DFT results

Ni3Co2Tb (No. 65), (100) in-plane biaxial strain of +1% by GGA-PBEsol => lattice parameter a 4.653 Å, unit-cell parameter b 8.528 Å, lattice parameter c 3.959 Å, D_calc 9.574 g cm⁻³, mean NN distance 2.436 Å, d_min(Tb–first shell) 2.738 Å
Ti6GaBSb (P-6), -0.5% uniaxial strain along [0001] by GGA-PBE => electronic DOS in a window of about ±0.2 eV centered on the Fermi energy 0.667 states/eV per atom, strain energy E_s 0.271 meV per atom, uniaxial stress σ (positive in tension) -0.781 GPa
rutile CrO2 by PET-OMat-S (machine-learned potential) => mean atomic volume 10 Å3/atom; vs measured: volume = 9.50 Å³/atom (diffraction)
TiCrCN (No. 8), +1.2% uniaxial strain parallel to [010] by GGA-PBE => magnetic moment per atom 0.0 Bohr magnetons per atom
ordered MoS0.5Te1.5 (No. 156), 22% unlike-species pairs, P3m1 ordering by rev-vdW-DF2 => lattice parameter a 3.447 Å, lattice parameter c 13.69 Å, D_calc 7.155 g cm⁻³, mean NN distance 2.634 Å
AuAgBa2Sb2 (No. 187) by MACE-MPA-0 (machine-learned potential) => bulk modulus 39 GPa
Ti2BiNaO6 (No. 123) by r2SCAN meta-GGA => mean atomic volume 12 Å3/atom
CdZn2O3 (Cm), +2.25% uniaxial strain along [100] by GGA-PBE => maximum first-shell O–neighbour separation r_max 2.234 Å, ⟨ε_⊥⟩ -0.842 %
HfGeSi4N8 (No. 82), +1.5% uniaxial strain parallel to [001] by GFN1-xTB (tight binding) => electron effective mass 1.14 m0
SiGa (No. 119) by GGA-PBEsol => mean atomic volume 17 Å3/atom
GeSi2N4 (No. 74), -1.2% uniaxial strain parallel to [100] by GFN1-xTB (tight binding) => calculated band gap E_g 1.4 eV
ScTeCl, sheet by r2SCAN meta-GGA (remark: doubtful) => ionization potential (IP) 5.0 eV
ordered Ge0.125Si0.875 (No. 215) by GGA-PBEsol => formation energy 0.0 eV/atom
wurtzite CdSe by DFT-LDA => calculated min. direct gap 0.393 eV; vs measured: band gap = 1.74 eV (300 K)
AlGa2As2Sb (No. 8) by HSE06@PBE => calculated min. direct gap 0.698 eV
LuTe (No. 194) by PW91 => calculated band gap E_g 0.0 eV
cubic Ti3Sb, -2.4% uniaxial strain parallel to [001] by SevenNet-0 (machine-learned potential) => strain energy E_s 3.726 meV per atom, uniaxial stress σ (positive in tension) -2.768 GPa
SrBiO2I (Cmcm) by PET-OMat-S+D3(BJ) (machine-learned potential) => G_Hill 25.19 GPa, VRH Young's modulus 62.55 GPa, isotropic Poisson ratio (VRH) 0.241, isotropic aggregate V_P 3.334 km/s, aggregate shear-wave velocity V_S 1.946 km/s, Debye temperature derived from elastic moduli 226.8 K
Janus SnSSe by DFT-LDA => m_h* (harmonic average over directions) 0.618 m0, G_Hill 21.83 GPa, VRH Young's modulus 55.06 GPa, C11 121.2 GPa, C12 35.64 GPa
Al4NAs3 (Pmm2) by GGA-PBEsol => mean atomic volume 19 Å3/atom
β-Si3N4 (No. 176), (0001) in-plane biaxial strain of +2.25% by GFN1-xTB (tight binding) => mean atomic volume 12 Å3/atom; vs measured: unstrained Si3N4 (P63/m): volume = 10.40 Å³/atom (295 K, diffraction)
Hf4CN3 (Cmmm), -0.5% biaxial strain in the (001) plane by GGA-PBE => maximum first-shell C–neighbour separation r_max 2.269 Å, lattice strain perpendicular to the (001) planes 0.313 %
ZnCdMg2S4 (No. 99) by RPBE+D3+U => calculated band gap E_g 0.8 eV
ordered Mg0.5Zn0.5O (No. 156), (0001) in-plane biaxial strain of +2% by PET-OMat-S (machine-learned potential) => mean atomic volume 13 Å3/atom